DFT results

LaOH (R-3m), N substituting for O, 1 in 8 by M06-SX -> calculated widest gap near the Fermi level 1.908 eV, calculated gap between filled and empty levels 1.869 eV, net spin moment of the cell 1 μB, largest spin moment on one atom 0.565 μB
trigonal Cs3Cl2Br (P-3m1), substitutional O impurity at the Cl site, 1 out of 8 by HSE06 hybrid DFT (remark: doubtful) -> calculated widest gap near the Fermi level 3.570 eV
trigonal Pb6S2Se3Te (P-3m1), substitutional In impurity at the Pb site (site 1 of 3), 1 out of 24 by HSE06 hybrid DFT (remark: doubtful: the k-mesh, or the interpolation on it, may be too coarse) -> calculated widest gap near the Fermi level 0.764 eV
tetragonal Ba3SiO5 (I4/mcm), substitutional Ru impurity at the Si site, 1 out of 4 by mBEEF (remark: doubtful) -> calculated widest gap near the Fermi level 1.065 eV
tetragonal Ga2In3P4As (I-4m2), substitutional Zn impurity at the In site (next to 2 As and 2 P), 1 out of 9 by HSE06 hybrid DFT -> calculated widest gap near the Fermi level 1.336 eV, calculated gap between filled and empty levels 0.000 eV
rhombohedral Zn7S4Te3 (R3m), substitutional In impurity at the Zn site (site 7 of 7), 1 out of 21 by AM05 -> calculated widest gap near the Fermi level 0.310 eV, calculated gap between filled and empty levels 0.000 eV
cubic Sr4As2Te (Fd-3m), substitutional Ba impurity at the Sr site, doped with 3.12% barium by r2SCAN meta-GGA -> calculated widest gap near the Fermi level 1.570 eV, calculated gap between filled and empty levels 1.570 eV
Rb2CdSnTe4 (I-42m), neutral F interstitial, 32-atom cell by DFT (PBEsol) -> calculated widest gap near the Fermi level 0.798 eV, calculated gap between filled and empty levels 0.000 eV
stannite CdCu2GeSe4 (I-42m) by B1WC (remark: doubtful) -> calculated widest gap near the Fermi level 0.711 eV [observed: band gap 1.14 eV (powder, external quantum efficiency edge)]
AlCoCl6, neutral Al vacancy in a sheet, 32-atom host supercell by HISS (remark: doubtful: the cells may be in different spin or electronic states, so their differences needn't come from the stated change) -> calculated widest gap near the Fermi level 1.221 eV, net spin moment of the cell 7 μB, largest spin moment on one atom 3.111 μB
trigonal MnLiKCl6 (P312), neutral O in an interstitial position, 27-atom host supercell by DSH (remark: doubtful) -> calculated widest gap near the Fermi level 2.294 eV
monoclinic VBa2O4 (P21/c), substitutional Br impurity at the O site (site 4 of 4), 1 out of 16 by HSE06 hybrid DFT -> calculated widest gap near the Fermi level 2.455 eV, calculated gap between filled and empty levels 2.455 eV, net spin moment of the cell 5 μB